Calculated properties

Compound, Symmetry, Case, Theory, Remark, Result, experimental value
InGa₃P₂Sb₂, "R3m, #160", +4.5% [112̄0]/[11̄00] shear strain, r²SCAN, -, energy relative to the unstrained cell 5.627 meV/atom; shear stress 1.586 GPa, -
IrAu₃, "I4/mmm, #139", lattice parameters set to IrPt₃ values, HSE06, -, density of states within about 0.2 eV of the Fermi level 0.567 states/eV per atom; mean Fermi velocity 4.101 10⁵ m/s, -
AlBAs₂, "P4̄m2, #115", -, r2SCAN+D3(BJ), -, calculated smallest direct gap 0.814 eV, -
Mg₆NiPtPd₄, "I4/mmm, #139", [001] axis strained uniaxially by +0.8%, r²SCAN, -, lattice constant a 4.245 Å; lattice constant c 20.45 Å; density 7.437 g/cm³; mean distance to the nearest neighbour 2.711 Å; shortest distance from Pt to its first shell of neighbours 2.691 Å; longest distance from Pt to its first shell of neighbours 3.002 Å, -
LaAgTe, "P4/nmm, #129", [100] axis strained uniaxially by -0.75%, r²SCAN, -, calculated band gap 0.0 eV, -
MgLi₂SiSe₄, "Pmn2₁, #31", -, PET-MAD-S 1.6 (machine-learned potential), -, formation energy -1.1 eV/atom, -
potassium magnesium vanadate, "Cmcm, #63", -, HSE06+BSE, -, binding energy of the lowest direct exciton 2.140 eV; energy of the lowest bright exciton 3.409 eV; refractive index at 589 nm with excitons 1.941, -
K3Ta2BiO9, P-3m1, -, DSH+SOC, -, calculated band gap 4.1 eV, -
CsRbBr₂F₂, "I4mm, #107", at 2 GPa, PET-MAD-S 1.6 (machine-learned potential), -, volume 27 Å³/atom, -
SbF3, Ama2, -, GW (G₀W₀@PBEsol), -, calculated band gap 6.8 eV, optical gap = 4.3 eV (UV-vis-NIR absorption edge)
KLaTi2O6, C2/m, -1% uniaxial strain along [010], PBEsol, -, "energy relative to the unstrained cell 0.789 meV/atom; uniaxial stress, positive in tension -1.522 GPa", -
Ni2GaGe, P63/mmc, -, PBEsol, -, volume 13 Å³/atom, -
rubidium tellurite, "P321, #150", "(0001) biaxial strain, ε = -1.5%", r2SCAN-L, -, volume 22 Å³/atom, unstrained Rb2TeO3 (C2/m): volume = 22.73 Å³/atom (diffraction)
Sr₃Ca₃Pt₃Ag₂Au, "C2, #5", "(100) biaxial strain, ε = +2.4%", r²SCAN, -, lattice constant a 9.848 Å; lattice constant b 11.46 Å; lattice constant c 6.286 Å; density 7.050 g/cm³; mean distance to the nearest neighbour 2.959 Å; shortest distance from Ag to its first shell of neighbours 2.802 Å, -
Ba₃Sc₃Ge₂SbO₁₄, "P321, #150", -, PBEsol, -, electron effective mass 0.68 m_e, -
HfTi₂S₆, "P3̄1m, #162", "(0001) biaxial strain, ε = -0.5%", vdW-DF-cx, -, volume 20 Å³/atom, -
B2NP, P-4m2, -, GW (G₀W₀@PBE), -, calculated smallest direct gap 1.265 eV, -
Sn6SiGe5, Cm, -, SCAN+rVV10, doubtful: it includes the strain energy of another functional's geometry, energy of mixing from SnGe and SnSi in the Imm2 structure -0.899 meV/atom, -
PtNiGe2, Pmc21, -, N12, -, volume 14 Å³/atom, -
MgSc₂HfO₆, "R3̄, #148", -, r²SCAN, -, lowest optical phonon at the zone centre (negative if imaginary) 133.9 cm⁻¹, -
LiScPtSn, "F4̄3m, #216", -, PET-OMAD-S (machine-learned potential), -, longitudinal speed of sound in a polycrystal 4.411 km/s; transverse speed of sound in a polycrystal 2.374 km/s; elastic Debye temperature 308.6 K, -
ZnAlSbTe, "R3m, #160", -, r²SCAN, -, electron effective mass 0.14 m_e, -
wurtzite cadmium sulfide, "P6₃mc, #186", [0001] axis strained uniaxially by +2%, PBEsol, -, lowest optical phonon at the zone centre (negative if imaginary) 43.02 cm⁻¹, -
Ta3AlC2, P63/mmc, +0.5% uniaxial strain along [1-100], N12, -, calculated band gap 0.0 eV, -
Rb₄HCl₂Br, "P2/m, #10", -, r²SCAN, -, volume 36 Å³/atom, -
Hf₂VSi₂Ge, "Cmmm, #65", -, PBEsol, without LO-TO splitting, highest zone-center phonon 358 cm-1, -
MgAgAl₄, "C2/m, #12", -, r²SCAN, -, volume 17 Å³/atom, -
LaInSe₂, "R3m, #160", -, HSE06, -, lowest optical phonon at the zone centre (negative if imaginary) 37.78 cm⁻¹, -
Be2Ge2P3Sb, C2, -, HISS+SOC, -, volume 19 Å³/atom, -
VPd₂Zn, "P4/mmm, #123", -, vdW-DF-C09, -, formation energy -0.4 eV/atom, -
In₄PAsSb₂, "Pmm2, #25", at 3 GPa, r2SCANh, -, calculated band gap 0.8 eV, -
brownmillerite Sr₂In₂O₅, "Ima2, #46", "(100) biaxial strain, ε = -1.2%", MACE-MPA-0 (machine-learned potential), -, volume 16 Å³/atom, unstrained Sr2In2O5 (Ima2): volume = 15.46 Å³/atom (diffraction)